Computed values

When the (112̄0) surface of gold iron selenide (AuFeSe₂) in No. 160 (d_slab = 4.1 Å) is calculated with DFT (PBE), the electron work function is 5.32 eV. We ran DFT (PBEsol) on the (110) surface of Li-Ag-Cd compound LiAg₂Cd in No. 225 (d_slab = 9.1 Å) and found that its electron work function is 4.05 eV. When a film, in (101̄0) orientation, of palladium ditelluride (PdTe₂) (thickness ≈ 10 Å, Se substituted for the outermost Te) is calculated with DFT (PBEsol), the electron work function is 5.29 eV. We ran DFT (PBEsol) on Al substituting for Zn in a sheet of ZnIn2S4 (1 in 4) (remark: doubtful) and found that its electron work function is 5.50 eV. We ran DFT (PBEsol) on the (001) surface of Ru-Ga-Bi compound Ru₂GaBi in No. 4 (d_slab = 5.1 Å) and found that its electron work function is 4.08 eV. When the (001) surface of C54 TiSi2 in Fddd (10.7 Å film) is calculated with BLYP, the electron work function is 3.36 eV. In the lab, TiSi2 (Fddd) shows a work function of 3.95 eV. When a (110)-oriented Heusler Co₂FeSi surface (d_slab = 7.8 Å) is calculated with DFT (PBEsol), the electron work function is 4.95 eV. When a (110) film of AlSb (about 9 Å thick, with N for the outermost Sb) is calculated with r2SCAN meta-GGA, the electron work function is 4.83 eV. When the (001) surface of tungsten molybdenum silicide (W₃Mo₂Si₁₀) in No. 12 (d_slab = 14.8 Å) is calculated with DFT (PBEsol), the electron work function is 5.05 eV. When the (010) surface of PtNiGeSi in P21/m (5.4 Å film) is calculated with DFT (PBEsol), the electron work function is 4.77 eV. We ran DFT-LDA on a film, in (112̄0) orientation, of zirconium tungsten carbide (ZrWC₂) (roughly 9 angstroms thick, using the ordered phase's crystallographic axes, outermost tungsten atoms replaced by niobium) and found that its electron work function is 3.27 eV. When a (110)-oriented rock-salt nickel oxide surface (d_slab = 7.3 Å) is calculated with DFT (PBEsol) (remark: doubtful), the electron work function is 4.65 eV. Measurements on NiO (NaCl type, Fm-3m) find a work function of 5.55 eV. We ran r2SCAN meta-GGA on the (111) surface of AuGa2 in Fm-3m (14.1 Å film) and found that its electron work function is 4.40 eV. We ran AM05 on the (100) surface of YRu2P2 in I4/mmm (10.0 Å film) and found that its electron work function is 3.90 eV. We ran PBE+D3(BJ) on an isolated sheet of ZrTiAs₂Br₂ in No. 10 (number of layers: 2) and found that its electron work function is 4.88 eV. We ran DFT (PBEsol) on the (112̄0) surface of Co-Cu compound CoCu in No. 187 (d_slab = 7.4 Å) and found that its electron work function is 4.54 eV. When a (100)-oriented MnP-type molybdenum monoarsenide surface (d_slab = 6.1 Å) is calculated with r2SCAN meta-GGA, the electron work function is 4.85 eV. We ran DFT (PBEsol) on a (001)-oriented beta-antimony tetroxide surface (d_slab = 11.8 Å) and found that its electron work function is 5.33 eV. We ran optB88-vdW on an isolated sheet of PdPtSTe in No. 160 (number of layers: 2) (remark: doubtful) and found that its electron work function is 5.63 eV. When the (010) surface of TiAlAs in Fdd2 (11.1 Å film) is calculated with revPBE, the electron work function is 3.75 eV. We ran DFT (PBEsol) on a (110)-oriented PdNiGeSi surface in No. 25 (d_slab = 7.0 Å) and found that its electron work function is 4.83 eV. We ran HSE06 hybrid DFT on Cl at the Se position (Cl_Se) in a sheet of MoSSe (doped with 25% chlorine) (remark: doubtful) and found that its electron work function is 4.11 eV. When the (101) surface of Au-Tl compound AuTl₂ in No. 140 (d_slab = 6.7 Å) is calculated with r2SCAN meta-GGA, the electron work function is 3.74 eV. When an isolated sheet of molybdenum rhenium sulfide (MoReS₄) in No. 8 (number of layers: 2) is calculated with rev-vdW-DF2, the electron work function is 4.64 eV. We ran r2SCAN meta-GGA on a (111)-oriented CaF2-type nickel disilicide surface (d_slab = 15.7 Å) and found that its electron work function is 4.71 eV. Experiment gives NiSi2 (Fm-3m) a work function of 5.03 eV. When a (010) film of FeNiB2 (about 7 Å thick (on the ordered crystal's own axes)) is calculated with DFT (PBEsol), the electron work function is 4.82 eV. We ran PW91 on the (101) surface of cesium iron arsenide (CsFe₂As₂) in No. 139 (d_slab = 3.6 Å) and found that its electron work function is 3.80 eV. In experiments on CsFe2As2 (122-type iron arsenide, I4/mmm), the work function is 1.3 eV ((001) face, photoemission spectroscopy). When Cd at the In position (Cd_In) in a sheet of indium monotelluride (InTe) (substituted fraction x = 1/18) is calculated with DFT (PBEsol) (remark: doubtful), the electron work function is 5.23 eV. When the (010) surface of titanium vanadium silicide (TiVSi₄) in No. 38 (d_slab = 6.9 Å) is calculated with rVV10, the electron work function is 4.67 eV. We ran r2SCAN meta-GGA on the (110) surface of Ti2ZnSn in Pmmm (9.5 Å film) and found that its electron work function is 4.24 eV. We ran DFT (PBE) on a (110)-oriented TiNbCN surface in No. 123 (d_slab = 4.3 Å) and found that its electron work function is 2.81 eV. We ran PBE+D3(BJ) on a sheet of TiVSnS6 in Cm (1 layer) and found that its electron work function is 5.88 eV.